Computed values

When Nb1 Ru2 Zn1 (space group Fm$\bar{3}$m) is calculated with vdW-DF-cx, the computed bandgap is 0.00 eV.

We ran GGA-PBEsol on Co1 Fe1 Pd6 (space group P4/mmm) (under biaxial strain of -2.25% in the (001) plane) and found that its cell volume per atom is 13.6 A^3/atom.

We ran TASK on O1 Sn1 (space group Pmn2$_1$) ([001]–[010] shear strain: +3.6%) and found that its directional harmonic mean hole mass ⟨1/m$_h$*⟩⁻¹ is 0.734 m_0.

When Nb3V3Fe2 (space group C2/m) is calculated with PET-OMat-S (machine-learned potential), the bulk modulus is 181 GPa.

We ran HSE06@PBE on Ba1 Bi2 O6 (space group P$\bar{3}$1m) (under 7.5 GPa) and found that its computed E$_g$ (direct) is 2.941 eV. As measured, Ba1 Bi2 O6 (P-31m) at ambient pressure has a band gap of 2.6 eV (powder, 295 K, diffuse reflectance).

We ran WC on Cu1 Fe1 Pt1 (space group Imm2) (spiral magnetic structure, 120° turn angle) and found that its density of states N(E) averaged over approximately E$_F$ ± 0.4 eV is 0.865 states/eV per atom, its highest spin magnetic moment among all atomic sites is 2.905 μB and its energy relative to the FM-initialized state is 178.3 meV per Fe atom.

When B2 Fe1 W2 (space group P4/mbm) (uniaxially strained by +1.5% along [001]) is calculated with PBEsol+SOC, the computed bandgap is 0.00 eV.

When Nb1 Se8 Ta2 W1 (space group P$\bar{6}$m2) is calculated with r2SCAN+D3(BJ), the crystal density is 8.069 g cm⁻³, the avg. NN distance r$_{NN}$ is 2.578 angstrom, the unit-cell edge length a is 3.412 angstrom, the unit-cell edge length c is 25.92 angstrom and the mean Nb-site bond distance (CN = 6) is 2.588 angstrom.

We ran WC on Mg2Cd2S3Se (space group Cmm2) and found that its computed bandgap is 1.83 eV.

We ran GGA-PBEsol on Cu1 Si1 (space group P6$_3$/mmc) and found that its average Fermi velocity is 7.976 10⁵ m/s and its total energy with respect to the Immm structure is 379.9 meV/atom.

We ran HSE06+D3(BJ) on C$_{18}$H$_{16}$S$_2$ (space group P2$_1$/c) (under 1.5 GPa) and found that its computed bandgap is 3.34 eV.

When V2AlC (space group R3m) is calculated with r²SCAN, the crystal density is 4.936 g cm⁻³, the avg. NN distance r$_{NN}$ is 2.187 angstrom, the unit-cell edge length a is 2.883 angstrom, the unit-cell edge length c is 19.75 angstrom and the closest interatomic contact involving vanadium is 2.008 angstrom. In the lab, V2AlC (P63/mmc) shows a density of 4.87 g/cm³ (theoretical density from lattice parameters).

When Al1 Mn8 (space group I4/mmm) is calculated with GGA-PBEsol, the crystal density is 7.959 g cm⁻³, the avg. NN distance r$_{NN}$ is 2.363 angstrom, the unit-cell edge length a is 8.385 angstrom, the unit-cell edge length c is 2.769 angstrom and the mean Mn-site bond distance (CN = 14) is 2.570 angstrom.

When Ba1 F4 Mg1 (space group Cmcm) is calculated with HSE, the computed bandgap is 9.23 eV. As measured, Ba1 F4 Mg1 (Cmc21) has an optical gap of 9.5 eV (absorption onset from transmission and excitation spectra).

We ran r²SCAN on Cr2 Fe1 Ga1 N1 (space group P4/mmm) (under biaxial strain of +2.4% in the (001) plane) and found that its net magnetic moment μ is 1.63 μ_B/atom.

When Al1 As1 In4 P4 (space group R3m) (under biaxial strain of +1% in the (11$\bar{2}$0) plane) is calculated with PET-OMAD-S+D3(BJ) (machine-learned potential), the cell volume per atom is 24.5 A^3/atom.

When Hf1 O4 Ti1 (space group P$\bar{4}$2$_1$m) (under biaxial strain of +0.8% in the (001) plane) is calculated with HSE, the computed bandgap is 3.93 eV. Experimentally, Hf1 O4 Ti1 (orthorhombic, Pbcn) has an optical gap of 3.42 eV (film, as deposited, indirect allowed transition, XPS Hf:Ti 0.48:0.52, optical absorption).

We ran HSE06+D3(BJ) on I7 Nb3 Te1 (space group P3m1) and found that its computed E$_g$ (direct) is 1.202 eV.

When SrMnNiAs2 (space group I-4m2) is calculated with LDA, the net magnetic moment μ is 0.00 μ_B/atom.

When Cl2 Li5 P1 S4 (space group Amm2) is calculated with MACE-MPA-0 (machine-learned potential), the cell volume per atom is 19.1 A^3/atom.

We ran r2SCAN-L on In4 Se8 Sn1 (space group R3m) (remark: doubtful: it includes the strain energy of another functional's geometry) and found that its formation energy is -0.57 eV/atom.

When HfIrAu (space group Cmcm) is calculated with r2SCAN+rVV10, the density of states N(E) averaged over approximately E$_F$ ± 0.2 eV is 0.454 states/eV per atom.

When Pb7 S1 Te6 (space group C2/m) is calculated with r²SCAN, the formation energy is -0.52 eV/atom.

When Ca1 Ni1 Si3 (space group Cmmm) is calculated with GGA-PBEsol, the elastic Debye temperature θ$_D$ is 571.8 K.

We ran r2SCAN+D3(BJ) on O6 P4 S1 (space group P2$_1$/c) (under 2 GPa) and found that its longest P bond length in the first coordination shell is 1.684 angstrom and its dilatation ΔV/V is -11.10 %.

We ran r²SCAN on SrCuMn2F8 (space group Cmmm) (remark: doubtful) and found that its net magnetic moment μ is 0.75 μ_B/atom.

We ran r²SCAN on Au9 Cr1 Sc2 (space group P4/mmm) and found that its formation energy is -0.37 eV/atom.

When PbGe3C2 (space group P3m1) is calculated with r²SCAN, the cell volume per atom is 17.9 A^3/atom.

When Ca3 Na1 O9 Ta2 (space group P$\bar{3}$m1) is calculated with GGA-PBEsol, the lowest optical phonon frequency at Γ (imaginary shown as negative) is -197.7 cm-1.

We ran HSE on Be1 Ga2 Te4 (space group I$\bar{4}$) and found that its computed bandgap is 1.62 eV.

When C$_8$H$_4$As$_2$ (space group P2$_1$/c) is calculated with r2SCAN+D3(BJ), the CBM effective mass is 1.34 m_0.

When Pb3 Sr1 (space group R$\bar{3}$m) is calculated with r²SCAN, the density of states N(E) averaged over approximately E$_F$ ± 0.4 eV is 0.469 states/eV per atom.